Compound, Space group, Theory, Bulk modulus [GPa], measured
Cd₃Hg₂S₄Se, I4̄m2, r2SCAN, 58, -
CaO₄Rh₂, Pnma, r2SCAN, 203, -
Pt₃Y₄, R3̄, r2SCAN, 92, -
alpha-Ga2O3, R-3c, PBEsol, 220, "bulk modulus 220 GPa (powder, synchrotron X-ray diffraction in a diamond-anvil cell)"